{"formula": "scheelite GeO₄Zr", "case": "+1.6% biaxial strain in the (100) plane", "xc": "r2SCAN", "remark": "without LO-TO splitting", "highest zone-center phonon frequency [cm-1]": 781, "experimental value": "unstrained GeO4Zr (I41/a): highest zone-centre phonon = 802 cm⁻¹ (powder, Raman spectroscopy)"}
{"formula": "Mg2CdS3", "sg": "Cc", "case": "on the lattice of Mg2ZnS3", "xc": "r2SCAN", "static dielectric constant": 6.5}